{"formula": "(10-10)-oriented hexagonal ZnTe surface", "sg": "P63mc", "case": "3.8 Å film", "xc": "WC", "theoretical electronic band gap [eV]": 2.27, "experimental value": "ZnTe (P63mc): band gap = 2.3 eV (nanostructure, micro-photoluminescence of single nanowires at room temperature)"}
{"formula": "ScTlS2", "sg": "P63/mmc", "xc": "DFT-r2SCAN", "cell length a [angstrom]": 3.785, "lattice parameter c [angstrom]": 14.96, "density [g/cc]": 5.607, "mean nearest-neighbour (NN) spacing [angstrom]": 2.750, "minimum atomic pair distance r_min [angstrom]": 2.603, "experimental value": "a = 3.761, c = 14.942 Å (powder)"}
{"formula": "(0 1 0)-oriented monoclinic ZrO2 surface", "sg": "P21/c", "case": "5.2 Å film", "xc": "DFT-PBE", "IP [eV]": 3.88}
{"formula": "HfZrTiSe6", "sg": "Cm", "case": "2D sheet, 1 layer", "xc": "PBE+D3(BJ)", "formation energy [eV/atom]": -1.14}
{"formula": "(1 1 0)-oriented chalcopyrite CuAlTe2 surface", "case": "8.6 Å film", "xc": "revPBE+D3(BJ)", "remark": "doubtful: it includes the strain energy of another functional's geometry", "E_surf [J m⁻²]": 0.64}
{"formula": "GaB4P5", "sg": "Cm", "xc": "DFT-PBE", "cell length a [angstrom]": 11.08, "unit cell dimension b [angstrom]": 3.324, "lattice parameter c [angstrom]": 8.223}
{"formula": "Sr2MnSnO6", "sg": "P-3m1", "xc": "AM05+U", "theoretical electronic band gap [eV]": 2.12}
{"formula": "Zr3CN2", "sg": "P-3m1", "case": "(10-10) surface, 8.5 Å film", "xc": "DFT-PBEsol", "work function [eV]": 3.62}
{"formula": "Cd4Se2TeS", "sg": "Pm", "xc": "PET-OMAD-S (machine-learned potential)", "enthalpy of mixing ΔH_mix from the R3m end members Cd2SeTe and Cd2SeS [meV per atom]": 9.118}
{"formula": "HfTiTe4", "sg": "P-3m1", "case": "neutral v_Hf center, 24-atom cell, from the pure elements", "xc": "r2SCAN+rVV10", "formation energy [eV]": 4.86}
{"formula": "Ti3Ta3C4Si2", "sg": "P3m1", "case": "neutral v_C center (site 3 of 4), 48-atom cell", "xc": "DFT-r2SCAN", "density of states N(E) averaged over approximately EF ± 0.4 eV [states/eV per atom]": 0.385}
{"formula": "(11-20)-oriented LiBSe2 surface", "sg": "P3m1", "case": "7.0 Å film", "xc": "DFT-PBE", "remark": "doubtful: it includes the strain energy of another functional's geometry", "E_surf [J m⁻²]": -0.35}
{"formula": "Pb6SSe5", "sg": "P2/m", "xc": "DFT-PBEsol", "remark": "doubtful: it includes the strain energy of another functional's geometry", "formation energy [eV/atom]": -0.52}
{"formula": "(11-20)-oriented HfTaC2 surface", "sg": "R-3m", "case": "4.8 Å film", "xc": "DFT-r2SCAN", "mean nearest-neighbour (NN) spacing [angstrom]": 2.185, "film thickness (nucleus to nucleus) [angstrom]": 3.194, "minimum atomic pair distance r_min [angstrom]": 2.154}
{"formula": "Ga4P3As", "sg": "R-3m", "case": "Se_As center, 1 in 4", "xc": "vdW-DF2", "theoretical largest Eg near the Fermi energy [eV]": 0.320, "theoretical HOMO-LUMO energy gap ΔEHL [eV]": 0.000, "experimental value": "GaP0.75As0.25 (alloy, F-43m): band gap = 2.12 eV (300 K, indirect, single-crystal epitaxial film, optical measurement)"}
{"formula": "Sr2CaF6", "sg": "P-3m1", "xc": "DFT (LDA)", "remark": "without LO-TO splitting", "maximum zone-center phonon frequency (no LO-TO splitting) [cm⁻¹]": 397}
{"formula": "Ta2NbN3", "sg": "P-6", "xc": "DFT-PBE", "cell length a [angstrom]": 5.234, "lattice parameter c [angstrom]": 2.921}
{"formula": "Na2S3", "sg": "Cmc21", "xc": "DFT (LDA)", "volume per atom [Å^3/atom]": 19.6}
{"formula": "(1 1 0)-oriented Ru2PtNi surface", "sg": "P4mm", "case": "7.6 Å film", "xc": "DFT-PBEsol", "remark": "doubtful: it includes the strain energy of another functional's geometry", "E_surf [J m⁻²]": 2.89}
{"formula": "Ta4Nb2N3", "sg": "C2/m", "xc": "PET-OMAD-S (machine-learned potential)", "transverse wave speed cT in a polycrystalline solid [km/s]": 2.968, "θD from elastic constants [K]": 418.3}
{"formula": "SnSiS2Se2", "sg": "C2", "xc": "DFT-PBEsol", "formation energy [eV/atom]": -0.43}
{"formula": "(0 1 0)-oriented VNbO4 surface", "sg": "P21/c", "case": "4.7 Å film", "xc": "DFT-PBE", "EA [eV]": 4.95}
{"formula": "WMoS2Se2", "sg": "Cm", "xc": "PBE+D3(BJ)", "cell length a [angstrom]": 12.55, "unit cell dimension b [angstrom]": 3.217, "lattice parameter c [angstrom]": 11.13, "density [g/cc]": 7.498, "mean nearest-neighbour (NN) spacing [angstrom]": 2.443, "angle β between the conventional lattice vectors a and c [degrees]": 98.66}
{"formula": "(0 1 0)-oriented Ag3O4 surface", "sg": "P21/c", "case": "13.8 Å film", "xc": "DFT-PBEsol", "density of states N(E) averaged over approximately EF ± 0.2 eV [states/eV per atom]": 0.577}